Calculated properties

* SrSiTeO6 in P-6c2, on the lattice of BaSiTeO6: DD-r2SCANH theoretical bandgap energy 6.91 eV
* InCu5 in P-62m: r²SCAN theoretical bandgap energy 0.00 eV
* YCuS2 in P2/m: HSE theoretical bandgap energy 2.13 eV
* Zn4BeS4Te in R3m, uniaxial strain ε = -2.4% along [11-20]: HSE theoretical bandgap energy 0.94 eV
* IrBa in R-3m, at a pressure of 6 GPa: r2SCAN+SOC theoretical bandgap energy 0.00 eV
* SnRh2Li in Fm-3m: r²SCAN theoretical bandgap energy 0.00 eV
* rocksaline MoMgN2: SOGGA11 theoretical bandgap energy 0.59 eV
* Hg6SSe5 in P3m1, using the Cd6SSe5 cell parameters: HSE theoretical bandgap energy 0.00 eV
* Hg3MgTe4 in P-43m: r²SCAN theoretical bandgap energy 0.34 eV
* cubic BaF2 in Fm-3m, biaxial ε∥ = -2%, (001) plane: GGA-PBEsol theoretical bandgap energy 6.87 eV [expt.: unstrained BaF2 (Fm-3m): band gap = 10.5 eV]
* VSe in P6_3/mmc: WC (remark: not the ground state) theoretical bandgap energy 0.00 eV
* ZnNiLu2 in Amm2: HSE theoretical bandgap energy 0.00 eV